DFT results

Task: estimate the GGA-PBEsol result for HfWTi₂O₈ in Imm2 (ε_[010] = -1.6%, uniaxial).
Answer: net magnetic moment 0.14 μB per atom

Q: What does MACE-MPA-0 (machine-learned potential) give for La₂ScAlO₆ in I4/m (+1.6% biaxial strain in (001), no Poisson relaxation)?
A: The energy relative to the unstrained cell is 7.075 meV/atom and the mean in-plane stress, positive in tension is 5.554 GPa.

Task: estimate the r²SCAN result for CuAlSSe in R3m ((112̄0) plane strained biaxially by -2.25%).
Answer: theoretical smallest direct gap 0.492 eV

Q: What does GGA-PBEsol give for ordered BaSe₀.₅S₀.₅ in P4/mmm ((001) plane strained biaxially by +1.2%)?
A: The strain normal to the (001) plane is -0.352 %.

Q: What does revPBE give for WC-type vanadium(III) nitride in P6̄m2?
A: The mean Fermi velocity is 2.385 10⁵ m/s.

Task: estimate the CHGNet 0.3.0 (machine-learned potential) result for ordered GaP₀.₃₇₅As₀.₆₂₅ in P2 (ε_[100] = -2.25%, uniaxial).
Answer: volume 22.4 Å³ per atom

Task: estimate the LDA result for ordered Si₀.₅Ge₀.₅ in P6₃/mmc (remark: without LO-TO splitting).
Answer: highest zone-center phonon frequency 475 cm⁻¹
When Si0.5Ge0.5 (diamond-type random alloy, Fd-3m) is measured, the highest zone-centre phonon is 490 cm⁻¹ (film, 300 K, Raman scattering).

Q: What does LDA give for K₄CdP₂ in R3̄m (ε_[0001] = +3%, uniaxial) (remark: without LO-TO splitting)?
A: The highest zone-center phonon frequency is 339 cm⁻¹.
As measured, unstrained K4CdP2 (R-3m) has a highest zone-centre phonon of 355 cm⁻¹ (powder, far-infrared absorption).

Q: What does r²SCAN give for ordered In₀.₂₅Al₀.₇₅N in Cm (ε_[010] = +3%, uniaxial)?
A: The theoretical smallest direct gap is 2.837 eV.

Q: What does GGA-PBEsol give for ordered Hf₀.₂₅Ti₀.₇₅O₂ in P2/m?
A: The volume is 10.8 Å³ per atom.

Q: What does GGA-PBE give for Mg₂CdIn₂SiO₈ in Cm (+1.6% biaxial strain in (001), no Poisson relaxation) (remark: doubtful)?
A: The hole mass (harmonic mean over directions) is 5.134 m_e.

Task: estimate the GGA-PBEsol result for LiCo4PBi2 in P4/mmm.
Answer: lattice constant a 3.583 Å, lattice constant c 11.79 Å, density 7.590 g/cm³ and mean distance to the nearest neighbour 2.363 Å